{"compound": "Ni2TaGa", "space_group": "Fm-3m", "method": "r2SCAN meta-GGA", "cell volume per atom [Å3/atom]": 13.0, "measured": "volume 13.05 Å³/atom (diffraction)"}
{"compound": "Er6Cu16Al7", "space_group": "Fm-3m, #225", "method": "r2SCAN meta-GGA", "cell volume per atom [Å3/atom]": 15.5}
{"compound": "LaNi3Rh2", "space_group": "P6/mmm", "method": "r2SCAN meta-GGA", "cell volume per atom [Å3/atom]": 15.4}
{"compound": "MgMoO3", "space_group": "Pnma", "method": "r2SCAN+U", "cell volume per atom [Å3/atom]": 10.7}
{"compound": "InGa7O12", "space_group": "P-1, #2", "method": "r2SCANh", "cell volume per atom [Å3/atom]": 10.8}
{"compound": "hexagonal perovskite BaNiO3", "method": "r2SCAN+U", "cell volume per atom [Å3/atom]": 13.2, "measured": "volume 13.20 Å³/atom (diffraction)"}
{"compound": "NiPtSi2", "space_group": "P21/m, #11", "method": "r2SCAN meta-GGA", "cell volume per atom [Å3/atom]": 13.5}
{"compound": "Sc5Bi4Se", "space_group": "I4/mmm, #139", "method": "r2SCAN meta-GGA", "cell volume per atom [Å3/atom]": 25.9}
{"compound": "ilmenite-type CaSnO3", "method": "r2SCAN meta-GGA", "cell volume per atom [Å3/atom]": 13.4, "measured": "volume 13.29 Å³/atom (diffraction)"}
{"compound": "Y2OS2", "space_group": "C2/m, #12", "method": "r2SCAN meta-GGA", "cell volume per atom [Å3/atom]": 22.5, "measured": "Y2OS2 (P21/c): volume 19.20 Å³/atom (293 K, diffraction)"}
{"compound": "Zr6ZnBi2", "space_group": "P-62m, #189", "method": "r2SCAN meta-GGA", "cell volume per atom [Å3/atom]": 22.8}
{"compound": "Cd2Sn2Sb3N", "space_group": "C2, #5", "method": "r2SCAN meta-GGA", "cell volume per atom [Å3/atom]": 28.8}
{"compound": "LiSbS", "space_group": "P4/nmm, #129", "method": "r2SCAN+rVV10", "cell volume per atom [Å3/atom]": 22.7}
{"compound": "Ra5Sb2O2", "space_group": "P4/mmm", "method": "r2SCAN+rVV10", "cell volume per atom [Å3/atom]": 36.2}
{"compound": "MgBe2H6", "space_group": "C2/c", "method": "r2SCAN+rVV10", "cell volume per atom [Å3/atom]": 8.6}
{"compound": "double perovskite Sr2ZnTeO6", "space_group": "I4/m, #87", "method": "r2SCAN meta-GGA", "cell volume per atom [Å3/atom]": 12.6}